Simulation summary

[DFT (PBEsol)] FePtSe4 in P21/c (remark: doubtful): bulk elastic modulus = 134 GPa
[hybrid DFT (HSE06)] Fe3Ir in P4/mmm, tetragonal (remark: doubtful: it includes the strain energy of another functional's geometry): formation energy per atom = -0.3 eV/atom
[DFT (r2SCAN)] Cu6InGe in P4/mmm: D(E) averaged from about 0.2 eV below to about 0.2 eV above EF = 0.283 states/eV per atom
[DFT (r2SCAN)] Ni2Ge in P-62m, -1% biaxial strain in the (0001) plane: D(E) averaged from about 0.2 eV below to about 0.2 eV above EF = 0.343 states/eV per atom, E_strain = 1.061 meV atom⁻¹, average in-plane stress (tensile positive) = -1.282 GPa
[DFT (r2SCAN)] ZnB2O4 in I4/m, tetragonal: formation energy per atom = -2.2 eV/atom
[DFT (PBEsol)] Nb3Se in Pm-3n, cubic: D(E) averaged from about 0.2 eV below to about 0.2 eV above EF = 0.556 states/eV per atom, shear modulus (VRH average) = 82.79 GPa, isotropic Young's modulus in the Voigt–Reuss–Hill (VRH) scheme = 215.3 GPa, elastic constant C11 = 289.2 GPa, elastic constant C12 = 125.0 GPa, elastic constant C44 = 83.26 GPa
[GW (G0W0 from r2SCAN)] MgCd6ZnS8 in P-42m, at 4 GPa: calculated band gap = 2.8 eV
[PET-OMat-S (machine-learned potential)] CrFe4Ni3 in C2, monoclinic: bulk elastic modulus = 126 GPa
[DFT (r2SCAN)] CoMn7 in Fm-3m (remark: not the ground state; doubtful): mean atomic volume = 10 Å3/atom
[SevenNet-l3i5 (machine-learned potential)] LaCuO3 in R-3c, rhombohedral: mean atomic volume = 12 Å3/atom [expt.: volume 11.54 Å³/atom (diffraction)]
[PBEsol+DMFT] FePd2Ni5 in I4/mmm, at 6 GPa: long-time d-shell moment in the paramagnet (maximum over sites) = 2.584 μB, max. instantaneous d moment = 2.793 μB
[hybrid DFT (HSE06)] Cd3BeSeTe3 in P3m1, trigonal: calculated Eg^dir = 1.432 eV, directionally averaged hole effective mass (harmonic mean) = 0.322 mₑ
[PET-OMat-S (machine-learned potential)] zeta′-Au5Sn: mean atomic volume = 19 Å3/atom [expt.: volume 17.88 Å³/atom (diffraction)]
[DFT (r2SCAN)] RbKCdO2 in I4mm, tetragonal, under biaxial strain of +3% in the (001) plane: directionally averaged hole effective mass (harmonic mean) = 2.345 mₑ, 50th-percentile optical transition energy = 5.918 eV, E_strain = 4.817 meV atom⁻¹, average in-plane stress (tensile positive) = 1.179 GPa
[DFT (PBEsol)] isoferroplatinum (FePt3), uniaxial strain ∥ [111]: +1.6%, transverse dimensions constant (remark: not the ground state): net magnetic moment μ = 1.1 μ_B/atom [expt.: unstrained FePt3 (disordered fcc, Fm-3m): saturation moment per atom 1 μB (disordered by cold working, low temperature)]
[SevenNet-0+D3(BJ) (machine-learned potential)] InAl2As3 in Imm2, orthorhombic: Debye temperature from elastic constants = 270.6 K
[optB86b-vdW+U] EuMnAlIn2 in P4/mmm: net magnetic moment μ = 1.4 μ_B/atom
[DFT (PBEsol)] Ni3AgSn2Sb in Cm, monoclinic: Debye temperature from elastic constants = 280.0 K
[vdW-DF3-opt1] IrIn2 in Fddd, orthorhombic: mean atomic volume = 20 Å3/atom
[DFT (PBEsol)] La2TiZnAs2O2 in P-4m2: D(E) averaged from about 0.2 eV below to about 0.2 eV above EF = 0.531 states/eV per atom
[WC] V3Al in Pm-3n, +1.5% biaxial strain in the (001) plane: D(E) averaged from about 0.2 eV below to about 0.2 eV above EF = 1.667 states/eV per atom
[DFT (r2SCAN)] InAu2Al2P5 in C2221, orthorhombic: formation energy per atom = -0.2 eV/atom
[DFT (PBEsol)] Mn2Pt2Ni7 in C2/m, monoclinic: theoretical density = 11.78 g/cm³, mean nearest-neighbour (NN) spacing = 2.471 Å, length of lattice vector a = 8.100 Å, cell length b = 3.588 Å, unit-cell parameter c = 9.159 Å, angle β between the conventional lattice vectors a and c = 105.2 deg
[SOGGA11] 3R-CuGaO2: effective mass of electrons = 0.51 mₑ